Q: What does DFT-r2SCAN give for tetragonal Ga2InZn3Rh8Ti2 (I4/mmm)?
A: The atomic volume is 14.0 Å³/atom.

Task: estimate the SevenNet-0 (machine-learned potential) result for monoclinic Sn2Hg2Ag4SOTe6 (Cm).
Answer: atomic volume 31.3 Å³/atom

Task: estimate the DFT-PBEsol result for orthorhombic Al2Sr3Ge2 (Immm).
Answer: atomic volume 27.5 Å³/atom

Task: estimate the DFT-PBEsol result for triclinic Ga2Rh4Mg5 (P-1).
Answer: atomic volume 16.0 Å³/atom

Task: estimate the optB88-vdW result for cubic Mo5Ta7W4 (P-43m).
Answer: atomic volume 16.7 Å³/atom

Task: estimate the rVV10 result for monoclinic In4SSeTe4 (Cm).
Answer: atomic volume 30.2 Å³/atom

Q: What does PET-OMAD-S (machine-learned potential) give for monoclinic Al2MoTa2W3 (Pm)?
A: The atomic volume is 15.7 Å³/atom.

Q: What does DFT-r2SCAN give for rhombohedral Zn2CdMgTe4 (R3m)?
A: The atomic volume is 31.5 Å³/atom.

Experimentally, Sr3P2O8 (R-3m) has a volume of 12.76 Å³/atom (300 K, diffraction).
Task: estimate the DFT-r2SCAN result for α-Sr3P2O8.
Answer: atomic volume 12.8 Å³/atom

Task: estimate the DFT-PBEsol result for tetragonal AlFe3 (I4/mmm).
Answer: atomic volume 11.3 Å³/atom

Q: What does DFT-PBEsol give for monoclinic Hg2Mg2Se3S (Pm)?
A: The atomic volume is 26.6 Å³/atom.

In experiments on Ru2Si3 (P-4c2), the volume is 13.47 Å³/atom (diffraction).
Q: What does MACE-MPA-0 (machine-learned potential) give for tetragonal Ru2Si3?
A: The atomic volume is 13.9 Å³/atom.